Calculated properties

compound & space group & system & lab value & method & remark & result \\
\hline
Na2TaNbO6 & R3 & neutral O vacancy (site 2 of 2), 40-atom cell, from the pure elements & - & DFT-r2SCAN & doubtful: it includes the strain energy of another functional's geometry & defect formation energy 6.29 eV \\
SbSeI & Pnma & arsenic-on-selenium substitution, 1 out of 8 & - & optB88-vdW & doubtful: it includes the strain energy of another functional's geometry & substitution energy 1.42 eV \\
Ba2Sn & Pnma & - & - & PET-OMAD-S+D3(BJ) (machine-learned potential) & doubtful: it relaxed to a cell whose proportions differ from the given one's by over 8% & E$_{form}$ -0.69 eV per atom \\
GeBi$_2$Se$_4$ & R3m & isolated sheet, 1 layer thick & - & PET-OMAD-S (machine-learned potential) & doubtful: it includes the strain energy of another functional's geometry & E$_{form}$ -0.30 eV per atom \\
Bi2Te2Se & R-3m & sheet, 2 layers & - & PBE+D3(BJ) & - & mean NN distance 3.052 angstrom; out-of-plane distance between the outermost atoms 17.18 angstrom; avg. interlayer spacing 9.934 angstrom \\
Au$_5$CuSn$_6$ & R$\bar{3}$ & neutral tin vacancy defect, calculated in a cell of 24 atoms & - & DFT-r2SCAN & - & electronic density of states near the Fermi level (within about 0.4 eV) 0.351 states/eV per atom \\
ordered InSe$_{0.5}$S$_{0.5}$ & Cm & - & - & PBE+D3(BJ) & - & computed direct band gap 0.511 eV \\
InGa4P2Sb3 & Imm2 & - & - & DFT-r2SCAN & doubtful: the gap is so narrow that the bands may be inverted & reciprocal of the direction-averaged inverse hole effective mass 0.078 m_e \\
Sb4Se3Te3 & Pm & Si substituting for Sb (site 5 of 8), 1 in 16 & undoped Sb2Se1.5Te1.5 (alloy): optical gap 0.09 eV (optical properties) & PBE+D3(BJ) & - & computed largest energy gap near the Fermi level 0.241 eV; computed electronic gap between occupied and empty levels 0.000 eV \\
Cs$_4$PdPtC$_4$ & P$\bar{3}$m1 & - & - & DFT-PBE & - & unit cell dimension a 5.755 angstrom; length of lattice vector c 10.55 angstrom \\
Si$_5$C & I$\bar{4}$m2 & (100)-oriented surface, slab thickness 3.6 Å, H-passivated & - & DFT-PBEsol & - & electron affinity χ 3.48 eV \\
Ag1 As2 Cu1 S2 & Pmn2₁, no. 31 & (100)-oriented surface, 5.8 Å film & - & DFT (LDA) & doubtful: it includes the strain energy of another functional's geometry & surface energy 0.48 J/m^2 \\
NbW$_6$ & C2/m & (110)-oriented surface, t$_{film}$ = 4.4 Å & - & DFT-PBEsol & doubtful: it includes the strain energy of another functional's geometry & surface energy 3.80 J/m^2 \\
Si$_6$CGe$_5$ & Cm & tin-on-silicon substitution (site 3 of 6), 1 out of 18 & - & DFT (LDA) & - & substitution energy 0.48 eV \\
ordered Sc$_{0.75}$In$_{0.25}$N & R$\bar{3}$m & carbon-on-nitrogen substitution (next to 3 In and 3 Sc), C doping level: 25% & - & DFT-PBEsol & doubtful & total magnetization of the cell 0.182 μB; maximum local spin moment 0.113 μB \\
Be3ZnO4 & Amm2 & (110) surface, 5.1 Å film & - & DFT-PBEsol & - & electron affinity χ 3.46 eV \\
γ-CuBr & - & (110)-oriented surface, t$_{film}$ = 4.0 Å & bulk CuBr (F-43m): band gap 3.08 eV & GLLB-SC & - & computed direct band gap 3.650 eV \\
ordered In$_{0.5}$Ga$_{0.5}$N & P3m1 & neutral interstitial hydrogen atom, -1% biaxial strain in the (0001) plane of the ordered structure, 36-atom supercell & - & DFT-PBE & - & max. displacement of host atoms 0.597 angstrom \\
CoFe & Cmmm & - & CoFe (Pm-3m): volume 11.66 Å³/atom (diffraction) & DFT-PBEsol & - & atomic volume 10.9 Å3/atom \\
SnGe$_2$Se$_3$ & Cm & (010)-oriented surface, t$_{film}$ = 4.0 Å & - & HSEsol & - & ionization energy 5.31 eV \\
Mg2CdZnTe2O2 & Pm & - & - & DFT-r2SCAN & - & mass per unit volume 5.344 g/cc; mean NN distance 2.203 angstrom; unit cell dimension a 6.239 angstrom; unit-cell edge length b 3.952 angstrom; length of lattice vector c 6.472 angstrom; angle β between the conventional lattice vectors a and c 90.30 ° \\
Sn2Ge3Si3 & P3m1 & - & - & DFT-PBEsol & - & K$_0$ 65 GPa \\
FeOCl-type HfNCl & - & - & - & PBE+D3(BJ) & - & E$_{form}$ -1.91 eV per atom \\
MnS & Fm$\bar{3}$m & (001)-oriented surface, t$_{film}$ = 7.4 Å & - & DFT-PBEsol & not the ground state & electronic density of states near the Fermi level (within about 0.2 eV) 0.431 states/eV per atom; spin polarisation in the vicinity of the Fermi level -2.82 %; maximum local spin moment 4.099 μB \\